AuCd3 (P63cm): theory against experiment

### Volume
| source | value | notes |
|---|---|---|
| experiment | 20.38 Å³/atom | diffraction |
| r2SCAN+rVV10 | 20.38 Å³/atom | calculated |
| DFT (r2SCAN) | 20.83 Å³/atom | calculated |

### Density
| source | value | notes |
|---|---|---|
| experiment | 10.88 g/cm³ | Cu3P type, X-ray density, X-ray diffraction |
| DFT (r2SCAN) | 10.65 g/cm³ | calculated |
| r2SCAN+rVV10 | 10.88 g/cm³ | calculated |